Computed values

We ran DFT-r2SCAN on trigonal Mn2Pd5Co (P3m1) and found that its cell volume per atom is 14.6 Å3/atom.
When Pb2YNbO6 (C2/m) (+0.8% biaxial strain in the (001) plane) is calculated with PET-OMat-S (machine-learned potential), the cell volume per atom is 14.9 Å3/atom.
When cubic Ta3Os (Pm-3n) (-0.75% uniaxial strain parallel to [110]) is calculated with DFT-r2SCAN, the cell volume per atom is 17.0 Å3/atom.
We ran WC on tetragonal Cu9Cd2Ge (P4/mmm) and found that its cell volume per atom is 13.0 Å3/atom.
We ran PET-OMat-S (machine-learned potential) on orthorhombic AuPd2Sn2 (Pmma) and found that its cell volume per atom is 19.6 Å3/atom.
When trigonal Sr3Ta2TiO9 (P-3m1) (-0.8% uniaxial strain parallel to [11-20]) is calculated with DFT-PBEsol, the cell volume per atom is 12.6 Å3/atom.
We ran DFT-r2SCAN on orthorhombic CrV2CN2 (Fmmm) (ε_biax = -1% in the (001) plane) (remark: doubtful) and found that its cell volume per atom is 8.7 Å3/atom.
When AlB2-type CrB2 is calculated with DFT-HSE06 (remark: doubtful), the cell volume per atom is 7.9 Å3/atom. Experiment gives it a volume of 7.82 Å³/atom (diffraction).
When cubic Pt7Cu (Fm-3m) (at 2.5 GPa) is calculated with rMS-RPBEl, the cell volume per atom is 14.4 Å3/atom. Experiment gives Pt7Cu (Fm-3m) at ambient pressure a volume of 14.77 Å³/atom (diffraction).
We ran r²SCAN+rVV10 on monoclinic TiMoReSe6 (Cm) (ε_biax = -3.6% in the (010) plane) and found that its cell volume per atom is 19.7 Å3/atom.
We ran DFT-r2SCAN on trigonal ordered W0.5Mo0.5Co4Al (P3m1) (remark: doubtful) and found that its cell volume per atom is 12.1 Å3/atom.
When rhombohedral Au2Ag3 (R-3m) is calculated with SevenNet-l3i5 (machine-learned potential), the cell volume per atom is 18.0 Å3/atom.
When hexagonal Ba2Cu2BiAs (P-6m2) (P-6m2 ordering, 50% unlike pairs) is calculated with PET-MAD-S 1.6 (machine-learned potential), the cell volume per atom is 27.9 Å3/atom.
When orthorhombic TiRhCu2Ni2 (Imm2) is calculated with PET-OMat-S (machine-learned potential), the cell volume per atom is 12.4 Å3/atom.
We ran MACE-MPA-0 (machine-learned potential) on orthorhombic Co2Cu4AgAl (Pmm2) and found that its cell volume per atom is 12.6 Å3/atom.
When orthorhombic MoPSb (Cmc21) (ε_biax = -2.4% in the (100) plane) is calculated with DFT-r2SCAN, the cell volume per atom is 17.4 Å3/atom.
When tetragonal As (P42/mnm) is calculated with SCAN+rVV10, the cell volume per atom is 19.8 Å3/atom. Measurements on As (R-3m) find a volume of 21.33 Å³/atom (78 K, diffraction).
When monoclinic BeSe2 (C2/m) (at 2 GPa) is calculated with DFT-HSE06 (remark: doubtful), the cell volume per atom is 18.3 Å3/atom.
We ran BLYP on orthorhombic LaO3 (Cmcm) and found that its cell volume per atom is 14.3 Å3/atom.
We ran SevenNet-0 (machine-learned potential) on rhombohedral Na4AuI5 (R-3m) and found that its cell volume per atom is 32.8 Å3/atom.
When tetragonal NpRu2Si2 (I4/mmm) is calculated with DFT-r2SCAN, the cell volume per atom is 16.8 Å3/atom. In experiments on NpRu2Si2 (I4/mmm), the volume is 16.33 Å³/atom (diffraction).
We ran MACE-MPA-0 (machine-learned potential) on Al2Hf2O7 (C2/m) and found that its cell volume per atom is 12.7 Å3/atom.
We ran DFT-HSE06 on monoclinic Pb2HgS2Cl2 (C2/m) and found that its cell volume per atom is 31.7 Å3/atom.
When chalcopyrite CdSiP2 (ε_biax = +0.75% in the (001) plane) is calculated with MACE-MPA-0 (machine-learned potential), the cell volume per atom is 22.0 Å3/atom.
We ran OFR2 on In3PtAu2 (P4/mmm) and found that its cell volume per atom is 19.1 Å3/atom.
When cubic GeTe is calculated with DFT-HSE06, the cell volume per atom is 26.4 Å3/atom. As measured, it has a volume of 27.16 Å³/atom (diffraction).
We ran DFT-PBEsol on HfZn7 (Fm-3m) and found that its cell volume per atom is 15.4 Å3/atom.
When monoclinic Cs2SiS3 (C2/m) (+1% uniaxial strain parallel to [100]) is calculated with DFT-r2SCAN, the cell volume per atom is 33.9 Å3/atom.
When cubic Ca2Ta2O7 (Fd-3m) (ε_biax = +1% in the (001) plane) is calculated with DFT-PBEsol, the cell volume per atom is 13.0 Å3/atom. Experimentally, unstrained Ca2Ta2O7 (Fd-3m) has a volume of 12.67 Å³/atom (diffraction).
When CaSrO4 (C2/m) (at 12 GPa) is calculated with PET-MAD-S 1.6 (machine-learned potential), the cell volume per atom is 11.7 Å3/atom.
We ran PET-OMat-S (machine-learned potential) on orthorhombic Cu2ZnSnS4 (Fmm2) and found that its cell volume per atom is 20.3 Å3/atom. In experiments on Cu2ZnSnS4 (I-4), the volume is 20.02 Å³/atom (293 K, diffraction).
We ran DFT-PBEsol on Sc6FeAl2 (P-62m) and found that its cell volume per atom is 20.2 Å3/atom.